Calculated properties

WMo [Cmmm], +1.6% uniaxial strain along [001] by GGA-PBE -> density of states within about 0.2 eV of the Fermi energy 0.554 states/eV per atom, average Fermi velocity 7.598 10⁵ m/s, uniaxial stress (+ tensile, − compressive) 4.992 GPa
trigonal TiO$_2$ [P3$_2$21] by GGA-PBE -> computed energy gap 3.3 eV [observed: TiO2 (phase not stated): band gap = 3.03 eV (0 K, direct)]
hexagonal ScMn$_6$Sn$_6$ [P6/mmm] by GGA-PBE -> density of states within about 0.4 eV of the Fermi energy 0.576 states/eV per atom, spin polarisation in the vicinity of the Fermi level -15.78 %, largest single-site spin moment (m$_{max}$) 2.333 μ_B [observed: ordered moment = 2.19 μB (for Mn, 2 K, neutron diffraction)]
monoclinic Si$_4$CSn$_3$ [Pm], pressure: 0.5 GPa by r2SCAN meta-GGA (remark: doubtful: the k-mesh, or the interpolation on it, may be too coarse) -> density of states within about 0.2 eV of the Fermi energy 0.184 states/eV per atom
rhombohedral Cd₂AsBr [R3m] by SevenNet-l3i5+D3(BJ) (machine-learned potential) (remark: without LO-TO splitting) -> highest optical phonon frequency at Γ 207 cm-1
tetragonal Fe$_2$NiNO [I4mm], -0.8% equibiaxial strain in (100) by GGA-PBE -> net magnetic moment μ 1.4 μB per atom
rhombohedral ordered Ge$_{0.25}$Si$_{0.75}$ [R3m] by HSE06@PBE -> computed minimum vertical band gap 1.673 eV
MnSnTa2O8 [C2/m] by GGA-PBEsol (remark: doubtful) -> directionally averaged hole effective mass (harmonic mean) 2.947 m0